First-principles data

Calculations on As2BGa (P3m1, No. 156) (+2.4% biaxial strain in the (0001) plane) with r²SCAN yield a relative change in the (0001) interplanar spacing of -0.561 %.
Calculations on Fe3N (P6322, No. 182) with HSE12 yield a maximum local spin moment of 3.191 μB. In experiments on it, the ordered moment is 2 μB (powder, for Fe, SQUID magnetometry).